Computed values

[GGA-PBE] rock-salt ScSe [Fm-3m], +0.75% uniaxial strain along [110]: average volume per atom = 20.6 Å3/atom [measured: unstrained ScSe (Fm-3m): volume 20.09 Å³/atom (diffraction)]
[PET-OMAD-S (machine-learned potential)] Au2CuIn [P-6m2]: average volume per atom = 17.0 Å3/atom
[GGA-PBEsol] cubic ZrC: average volume per atom = 12.7 Å3/atom [measured: volume 12.98 Å³/atom (298 K, diffraction)]
[GGA-PBE] Ru3Pt [P-6m2]: average volume per atom = 14.2 Å3/atom
[LDA] half-Heusler ScNiBi: average volume per atom = 18.9 Å3/atom
[GGA-PBEsol] InP, (110) in-plane biaxial strain of +2%: average volume per atom = 26.1 Å3/atom [measured: unstrained InP (F-43m): volume 25.27 Å³/atom (diffraction)]
[GGA-PBEsol] TiAgCuAl [P4mm]: average volume per atom = 14.7 Å3/atom
[Stillinger-Weber (force field)] zinc-blende ZnSe [F-43m], +1% uniaxial strain along [001]: average volume per atom = 22.8 Å3/atom [measured: unstrained ZnSe (F-43m): volume 22.55 Å³/atom (diffraction)]
[optB88-vdW] wurtzite MgSe [P63mc]: average volume per atom = 27.0 Å3/atom
[GGA-PBE] NiAl2 [P-3m1]: average volume per atom = 13.9 Å3/atom
[LDA] MAX-phase Ti2CGe: average volume per atom = 12.7 Å3/atom
[LDA] YTl [R-3m]: average volume per atom = 25.2 Å3/atom [measured: YTl (Pm-3m): volume 26.39 Å³/atom (diffraction)]
[GGA-PBEsol] Na2PtH4 [I4/mmm], (001) in-plane biaxial strain of +2%: average volume per atom = 13.2 Å3/atom [measured: unstrained Na2PtH4 (I4/mmm): volume 13.49 Å³/atom (diffraction)]
[EAM (force field)] TiTaAg2 [P-6m2]: average volume per atom = 17.7 Å3/atom
[LDA] hexagonal HfB2: average volume per atom = 9.6 Å3/atom [measured: volume 9.90 Å³/atom (diffraction)]
[r²SCAN] L12 HfIr3, (001) in-plane biaxial strain of +2.4%: average volume per atom = 15.7 Å3/atom [measured: unstrained HfIr3 (Pm-3m): volume 15.13 Å³/atom (diffraction)]